First-principles data

orthorhombic In$_{3}$P$_{2}$As (Imm2) by PBE0 => theoretical minimum direct band gap 1.593 eV
orthorhombic Ta$_{2}$O$_{5}$ (Cmmm) by HSE06@PBE => theoretical minimum direct band gap 4.581 eV; vs experimental value: Ta2O5 (Amm2): band gap = 4.0 eV (powder, diffuse reflectance)
tetragonal AuBr (P4$_{2}$/ncm), 2D form, 2L by PBE+D3(BJ) => theoretical minimum direct band gap 1.657 eV
trigonal Ge$_{2}$SbAuTe$_{5}$ (11$\bar{2}$0) (P3m1), film thickness 4.2 Å by DFT-PBE => theoretical minimum direct band gap 0.394 eV
Ga2AlAs3 (Imm2) by DFT-PBE => theoretical minimum direct band gap 0.882 eV
rhombohedral As$_{2}$Se$_{3}$ (R$\bar{3}$m) by DFT-HSE06 => theoretical minimum direct band gap 0.511 eV; vs experimental value: As2Se3 (phase not stated): smallest direct gap = 2.0 eV (single crystal, 300 K, optical absorption)
hexagonal GaS (P6$_{3}$mc) by HSE06@PBE => theoretical minimum direct band gap 2.647 eV; vs experimental value: GaS (P63/mmc): smallest direct gap = 2.92 eV (modulated reflectance at room temperature)
monoclinic Hf$_{2}$ZrSe$_{6}$ (C2/m), 2D form, 3L by PBE0@PBE => theoretical minimum direct band gap 1.974 eV
trigonal Cd$_{2}$HgS$_{2}$Te (11$\bar{2}$0) (P3m1), film thickness 8.6 Å by DFT-PBEsol => theoretical minimum direct band gap 1.177 eV
trigonal GaAlAs$_{2}$ (11$\bar{2}$0) (P3m1), film thickness 10.0 Å by HSE06@PBE => theoretical minimum direct band gap 2.161 eV
tungstenite (WS$_{2}$) (P6$_{3}$/mmc), 2D form, 3L by rev-vdW-DF2 => theoretical minimum direct band gap 1.827 eV; vs experimental value: bulk WS2 (P63/mmc): smallest direct gap = 2.0 eV (300 K, A exciton transition energy, exciton binding not added)
scheelite-type HfGeO$_{4}$ (001), film thickness 7.9 Å by DFT (LDA) => theoretical minimum direct band gap 3.593 eV